Computed values

Co2MnGe [Fm-3m] by DFT (PBEsol) -> net magnetization 1.25 μB per atom; vs experiment: saturation moment per atom = 1.278 μB (saturation magnetisation)
PdCo [R-3m] by AM05 -> net magnetization 1.07 μB per atom; vs experiment: PdCo (alloy, Fm-3m): saturation moment per atom = 1.165 μB (magnetic induction)
sarcopside-type Ni3P2O8, at 6 GPa by hybrid DFT (HSE06) -> net magnetization 0.46 μB per atom
Zn3Ni4Mn6 [I-43m] by DFT (PBE) -> net magnetization 1.78 μB per atom
CoAl [P3m1] by WC -> net magnetization 0.56 μB per atom
Fe2BiTiO6 [R3] by DFT (PBE) -> net magnetization 0.01 μB per atom
Zn4Mn3Fe [P4/mmm], (001) in-plane biaxial strain of +1% by DFT (PBE) -> net magnetization 1.33 μB per atom
Co2Ru [P-3m1], fixed RuIr2 cell by AM05 -> net magnetization 1.29 μB per atom
Ni2Co4FeMn [P3m1], (0001) in-plane biaxial strain of +1% by DFT (PBEsol) -> net magnetization 1.07 μB per atom
YTiO3 [P3m1], at 10 GPa by DFT (r2SCAN) -> net magnetization 0.20 μB per atom; vs experiment: YTiO3 (orthorhombic GdFeO3-type perovskite, Pnma) at ambient pressure: saturation moment per atom = 0.16 μB (single crystal, magnetometry)
L10 MnPt by r2SCAN+rVV10 (remark: not the ground state) -> net magnetization 2.28 μB per atom
FeBr3 [R-3] by DFT (PBE) (remark: not the ground state) -> net magnetization 1.22 μB per atom
CoNiCu2 [Pmm2] by DFT (PBEsol) -> net magnetization 0.48 μB per atom
K2NiF4 [I4/mmm] by LAK -> net magnetization 0.00 μB per atom
beta-cobalt by DFT (PBE) -> net magnetization 1.67 μB per atom; vs experiment: saturation moment per atom = 1.7 μB (fcc, approximate value)
CsCl-type NiMn, fixed MnZn cell by DFT (PBE) -> net magnetization 2.24 μB per atom
La2ScRuO6 [Fm-3m] by DFT (LDA) -> net magnetization 0.00 μB per atom
VSSe, 2D form, fixed MoSSe cell by DFT (PBE) -> net magnetization 0.30 μB per atom
SnVTiS6, 2D form, isotropic in-plane strain of +1% by DFT (r2SCAN) -> net magnetization 0.11 μB per atom
CdCl2-type cobalt chloride, under uniaxial strain of +1.6% in the [11-20] direction, other dimensions fixed by B3LYP -> net magnetization 1.00 μB per atom
MnLaPS [P4/nmm], at 12 GPa by DFT (PBEsol) -> net magnetization 0.42 μB per atom
ReMo3S8 [P-6m2], +3% (0001) biaxial strain, out-of-plane dimension fixed by PBE+D3(BJ) -> net magnetization 0.04 μB per atom
NiCo3Fe4 [I4/mmm], (100) in-plane biaxial strain of +1.2% by DFT (PBE) -> net magnetization 2.14 μB per atom
nickel, uniaxial strain ∥ [001]: +0.8% by DFT (PBE) -> net magnetization 0.64 μB per atom; vs experiment: unstrained Ni (fcc, Fm-3m): saturation moment per atom = 0.61 μB (298 K)